Simulation summary

crystal  space group  case  theory  remark  result  measured
Ga6PSb5  No. 25  -  r²SCAN  -  average volume per atom 27.2 Å³/atom  -
GaAl4PSb4  No. 160  -  GGA-PBEsol  -  C44 27.56 GPa; Poisson's ratio from the Hill-averaged bulk and shear moduli 0.269; Vickers hardness predicted by an empirical model 4.736 GPa; aggregate compressional wave velocity V_P 4.835 km s⁻¹; transverse sound velocity v_t of the polycrystalline aggregate 2.716 km s⁻¹; Θ_D (elastic) 299.3 K  -
In2Ga2AlP5  No. 44  -  PET-OMAD-S+D3(BJ) (machine-learned potential)  without LO-TO splitting  highest phonon wavenumber at q = 0 (without LO–TO splitting) 437 cm^-1  -
Heusler Rh2CuSn  -  -  GGA-PBEsol  -  average volume per atom 14.4 Å³/atom  volume = 14.51 Å³/atom (diffraction)
6H-SiC  P63mc  +1% biaxial strain in the (10-10) plane  HSE06+BSE  -  refractive index at λ = 589 nm from the Bethe–Salpeter equation 2.671  unstrained SiC (6H, P63mc): refractive index = 2.6 (visible range)
B6AsP3Sb2  No. 1  -  PET-OMat-S (machine-learned potential)  -  aggregate compressional wave velocity V_P 7.666 km s⁻¹; transverse sound velocity v_t of the polycrystalline aggregate 4.862 km s⁻¹; Θ_D (elastic) 659.5 K  -
LaZn  R-3m  -  GGA-PBEsol  -  compression modulus 54 GPa  -
In2BNSb2  No. 8  -  LDA  -  average volume per atom 21.3 Å³/atom  -
Rb2AgCuTe2  No. 187  -  HSE  -  computed direct gap E_g,dir 1.295 eV  -
BaPb3Se4  No. 65  -  HSE  -  mass density 7.165 g cm⁻³; average nearest-neighbor distance ⟨d_NN⟩ 3.114 Å; unit cell dimension a 8.905 Å; length of lattice vector b 12.57 Å; c-axis length 4.450 Å; mean Ba-site bond distance (CN = 6) 3.208 Å  -
MgSO4  No. 141  -  GGA-PBEsol  -  average volume per atom 10.2 Å³/atom  MgSO4 (Pnma): volume = 11.35 Å³/atom (diffraction)
ZrHfNbN3  P3m1  -2.25% biaxial strain in the (0001) plane  HSE03  without LO-TO splitting  highest phonon wavenumber at q = 0 (without LO–TO splitting) 567 cm^-1  -
Hf2PtS6  No. 164  -  SCAN  doubtful: it includes the strain energy of another functional's geometry  E_form -1.39 eV per atom  -
LaIn2BiS4  No. 10  -  GGA-PBEsol  -  compression modulus 44 GPa  -
Pb2CdSnTe4  No. 99  -  optB88-vdW  -  lowest zone-center optical phonon frequency (negative if imaginary) -48.88 cm^-1  -
PdRu7Si4  No. 121  -  mBEEF  -  D(E) averaged from about 0.4 eV below to about 0.4 eV above E_F 1.055 states/eV per atom  -